Ni_Co (site 2 of 2) in Mo-Co-Al compound MoCo6Al in P-6m2, no. 187 (site fraction 1/18) was studied in PET-OMat-S (machine-learned potential), where its substitution energy equals -0.17 eV.
The (10-10) surface of zirconium nickel silicide (ZrNi2Si) in P63/mmc, no. 194 (thickness t = 10.2 Å) was studied in r²SCAN+rVV10, where its density of states within about 0.2 eV of the Fermi level equals 0.740 states/eV per atom.
Within HSE06, neutral H_i in HfZrN2O in I4mm, no. 107 (25 atoms/cell) is found to have a calculated widest gap near the Fermi level of 2.812 eV and a calculated gap between filled and empty levels of 0.000 eV.
Within PBEsol, Ca3PdNi in P21/m is found to have a formation energy of -0.34 eV per atom.
The (110) surface of LiAlSe2 in I-42d (10.3 Å film) was studied in HSE06, where its electron affinity equals 3.13 eV.
the La-Pd-Ag-Ga compound La2Pd4AgGa3 in P-4m2, no. 115 was studied in mBEEF (remark: doubtful: the k-mesh, or the interpolation on it, may be too coarse), where its density of states within about 0.4 eV of the Fermi level equals 0.539 states/eV per atom.
SnSi3CGe3 in Amm2, no. 38 was studied in LDA (remark: doubtful: it includes the strain energy of another functional's geometry), where its formation energy equals 0.38 eV per atom.
Cd substituting for Ti in Ruddlesden–Popper Sr3Ti2O7 in I4/mmm (1 in 8) was studied in DD-r²SCANH (remark: doubtful), where its calculated widest gap near the Fermi level equals 2.281 eV, its net spin moment of the cell equals 0.500 μB and its largest spin moment on one atom equals 0.598 μB. When undoped Sr3Ti2O7 (I4/mmm) is measured, the band gap is 3.22 eV (powder, photoelectrochemical photocurrent spectrum).
The (010) surface of LuNi in Pnma (8.0 Å film) was studied in PBEsol, where its density of states within about 0.2 eV of the Fermi level equals 0.721 states/eV per atom.
Within MACE-MPA-0 (machine-learned potential), the Co-Ni-Zn compound CoNi2Zn in R-3m, no. 166 is found to have a volume of 11.6 Å³ per atom.
Within PBEsol, the (110) surface of HfZr3Au2 in P4mm (6.9 Å film) is found to have a work function of 3.85 eV.
Within TM, the (110) surface of BaMg3 in Fm-3m (16.5 Å film) is found to have a density of states within about 0.2 eV of the Fermi level of 0.780 states/eV per atom.
Within PET-OMat-S (machine-learned potential), Rh substituting for Pd in MoSi2-type Ti2Pd in I4/mmm (1 in 9) is found to have a substitution energy of -0.43 eV.
yttrium palladium germanide (Y2Pd5Ge2) in P4/mmm, no. 123 was studied in LDA, where its calculated band gap equals 0.00 eV.
Within PBEsol, the Nb-Cr compound NbCr in Pm-3m, no. 221 is found to have a density of states within about 0.4 eV of the Fermi level of 0.992 states/eV per atom.
the Mg-Ti-Ir-Ga compound MgTiIrGa in F-43m, no. 216 was studied in PBEsol, where its lowest optical phonon at the zone centre (negative if imaginary) equals 155.8 cm⁻¹.
Lu_Sc (next to 1 Fe, 6 Sc and 7 Zn) in Sc-Fe-Zn compound Sc6FeZn5 in C2/m, no. 12 (site fraction 1/12) was studied in r²SCAN+rVV10+SOC, where its substitution energy equals 0.14 eV.
The (110) surface of Ba2Zr3O8 in C2/m (17.2 Å film) was studied in HSE06, where its calculated smallest direct gap equals 5.246 eV.
Ti_Hf in Hf-Zr compound Hf2Zr7 in P-62m, no. 189 (site fraction 1/6) was studied in HSE06, where its density of states within about 0.4 eV of the Fermi level equals 0.812 states/eV per atom.
Within rev-vdW-DF2, neutral Vac_Ag in calcium nickel silver carbide (Ca2NiAgC) in P4/mmm, no. 123 (30 atoms/cell) is found to have a density of states within about 0.4 eV of the Fermi level of 0.419 states/eV per atom.
Within r2SCAN, Ni_Al (8-fold site) in Pd-Al compound Pd5Al3 in Pbam, no. 55 (site fraction 1/12) is found to have a density of states within about 0.4 eV of the Fermi level of 0.282 states/eV per atom.
Within HSE06, LuSc3C3 in Cc is found to have a mean electron effective mass of 0.25 electron masses.
Within HSE06, Al_Ga (12-fold site) in Y-Cu-Ga compound YCu4Ga6 in P-6m2, no. 187 (site fraction 1/18) is found to have a density of states within about 0.4 eV of the Fermi level of 0.275 states/eV per atom.
The (10-10) surface of Sr-Mg-Au-Al compound SrMg2Au4Al in R-3m, no. 166 (thickness t = 3.9 Å) was studied in r2SCAN, where its surface energy equals 0.89 J/m².